TiO2 (space group No. 194) by r²SCAN → atomic volume 24.3 Å^3/atom; vs measured: TiO2 (P42/mnm): volume = 10.41 Å³/atom (diffraction)
TiBiSc2O6 (space group R32) by GGA-PBE → atomic volume 12.9 Å^3/atom
bcc Ta, under 20 GPa pressure by AM05 → computed band-gap energy 0.00 eV; vs measured: Ta (Im-3m) at ambient pressure: band gap = 0 eV (a metal, no gap)
Pb2SnZrO6 (space group No. 123) by GGA-PBEsol → atomic volume 13.9 Å^3/atom
IrNi3Si8 (space group No. 166), (0001)-plane biaxial strain: +1.2% by GGA-PBE → strain perpendicular to the (0001) plane -0.797 %
Mg5HgSe2Te4 (space group No. 156) by MS2 (remark: doubtful: it includes the strain energy of another functional's geometry) → E_f -0.93 eV atom⁻¹
PtFeCoNi (space group No. 25) by MACE-MPA-0 (machine-learned potential) → softest optical mode frequency at q = 0 (negative if unstable) 103.0 cm^-1
LiH (space group Fm-3m), -2.4% biaxial strain in the (111) plane by GW (G₀W₀@PBE) → computed band-gap energy 4.78 eV